First-principles data

## stibnite antimony(III) sulfide
PET-MAD-S 1.6+D3(BJ) (machine-learned potential) results
volume: 24.5 Å³/atom
experiment: volume = 24.16 Å³/atom (diffraction)

## magnesium metatitanate [R-3c]
SevenNet-l3i5 (machine-learned potential) results
volume: 10.5 Å³/atom
experiment: MgTiO3 (R-3): volume = 10.25 Å³/atom (diffraction)

## InGa2BP4 [Pm]
PET-OMAD-S (machine-learned potential) results
volume: 18.9 Å³/atom

## Pb5Sn2Te7 [Immm], Immm-ordered, unlike-pair fraction 48%
GFN1-xTB (tight binding) results
volume: 28.6 Å³/atom

## LaAlF6 [Fm-3m], -2% [110] uniaxial strain
PBEsol results
volume: 17.6 Å³/atom

## SrNbF6 [Fm-3m], -2.4% [110] uniaxial strain
PBEsol results
volume: 20.8 Å³/atom

## CoGaB2O6 [R-3], magnetic moments reversed on every other (10-10) plane
PBEsol results
volume: 8.2 Å³/atom

## W2Pt2S3Se5 [Pm]
GFN1-xTB (tight binding) results
remark: doubtful: it relaxed to a cell whose proportions differ from the given one's by over 8%
volume: 17.9 Å³/atom

## ZrCo5 [P6/mmm]
HSE06 results
remark: doubtful
volume: 13.5 Å³/atom

## Pb2C [Fm-3m]
PET-OMAD-S (machine-learned potential) results
volume: 22.8 Å³/atom

## Zn2SnGeN4 [Pmn2_1], +0.75% (010) biaxial strain
r²SCAN results
volume: 12.5 Å³/atom

## Cu2SnTe3 [Cc], ordered, space group P1
PBEsol results
volume: 28.0 Å³/atom